Calculated properties

Calculations on a (111) film of Au (about 12 Å thick, with Cu for the outermost Au) with DFT-LDA yield a calculated band-gap energy of 0.0 eV. Calculations on a thin film exposing the (100) face of TiSi (around 11 angstroms thick, outermost titanium swapped out for niobium) with r²SCAN yield a calculated band-gap energy of 0.0 eV. Calculations on HfSiO4 (Cmmm) with GLLB-SC yield a calculated band-gap energy of 4.5 eV. In experiments on HfSiO4 (amorphous), the band gap is 6.0 eV. Calculations on Ga4TeSeS2 (Pm) with GW (G0W0@PBE) yield a calculated band-gap energy of 1.8 eV. With HSE, we obtain for the (100) monoclinic HfWO₄ surface (#4) (9.8 Å thick layer) a calculated band-gap energy of 0.9 eV. With DFT-LDA, we obtain for an atomically thin sheet of monoclinic W₂SSe₃ (#12) (2 ML) a calculated band-gap energy of 1.4 eV. Calculations on an atomically thin sheet of 10H-PbI₂ (2 ML) with HSE06@PBE yield a calculated band-gap energy of 3.1 eV. Measurements on PbI2 (R-3m) find a band gap of 2.8 eV (film, 2 layers, scanning tunnelling spectroscopy). Calculations on the (11-20) rhombohedral CsRbClI surface (#160) (7.7 Å thick layer) with HSE yield a calculated band-gap energy of 4.3 eV. Calculations on an atomically thin sheet of rhombohedral CdSnGe₂Te₂ (#160) (1 monolayer) with DFT-LDA yield a calculated band-gap energy of 0.0 eV. With HSE03, we obtain for rhombohedral AlBiO₃ (#148) a calculated band-gap energy of 3.9 eV. With HSE06@PBE, we obtain for orthorhombic Si₂N₂O (#36) a calculated band-gap energy of 6.5 eV. Calculations on the (110) surface of zinc-blende CdTe (F-43m) (9.4 Å film) with GGA-PBE yield a calculated band-gap energy of 1.4 eV. As measured, bulk CdTe (zincblende, F-43m) has a band gap of 1.56 eV (300 K).